DFT results

Within DFT (LDA), Co4Cu in Immm is found to have an energy of formation of 0.08 eV per atom. Within PET-OMat-S (machine-learned potential), TiCo2Al in P4/mmm, #123 is found to have an energy of formation of -0.54 eV per atom. When TiCo2Al (Fm-3m) is measured, the formation enthalpy is -220 kJ/mol (powder, 298 K, high-temperature direct synthesis calorimetry). Within PET-OMat-S+D3(BJ) (machine-learned potential), AuCuI2 in P3m1 is found to have an energy of formation of -0.16 eV per atom. Mg8S6TeSe in Pm was studied in PBE+D3, where its energy of formation equals -1.41 eV per atom. PdCuGe4 in R-3m, #166 was studied in DFT-PBE, where its energy of formation equals -0.05 eV per atom. Na6ZnSe3S in P6_3mc, #186 was studied in DFT-PBEsol, where its energy of formation equals -1.01 eV per atom. Within vdW-DF-cx, a two-dimensional crystal of ordered W0.5Mo0.5Te2 in Pm, #6 (1 layer) (remark: doubtful: it includes the strain energy of another functional's geometry) is found to have an energy of formation of -0.01 eV per atom. ordered Ga0.2Al0.8Sb in R3m, #160 was studied in DFT-PBEsol, where its energy of formation equals -0.11 eV per atom. Within DFT-PBE, CoAlO3 in R-3, #148 (remark: doubtful: it includes the strain energy of another functional's geometry) is found to have an energy of formation of -1.94 eV per atom. ordered Si0.5Ge0.1Sn0.4 in Cm, #8 was studied in DFT-PBE, where its energy of formation equals 0.13 eV per atom. ordered Zr0.5Ti0.5O2 in Pmn2_1, #31 was studied in DFT-PBEsol, where its energy of formation equals -3.19 eV per atom. Experimentally, ZrTiO4 (Pbcn) has a formation enthalpy of -2024.1 kJ/mol (298 K). Within DFT-PBEsol, rock-salt ZrN (remark: doubtful: it includes the strain energy of another functional's geometry) is found to have an energy of formation of -1.96 eV per atom. Experimentally, ZrN (Fm-3m) has a formation enthalpy of -365.3 kJ/mol (298.15 K).